When tetragonal NaLaPb$_{2}$O$_{6}$ (No. 121) is calculated with WC, the volume is 15 A^3/atom.
As measured, unstrained MgFe2O4 (P4122) has a volume of 9.98 Å³/atom (diffraction). When tetragonal magnesium ferrite (No. 141) (+0.8% biaxial strain in the (100) plane) is calculated with rigid-ion Morse (force field), the volume is 10 A^3/atom.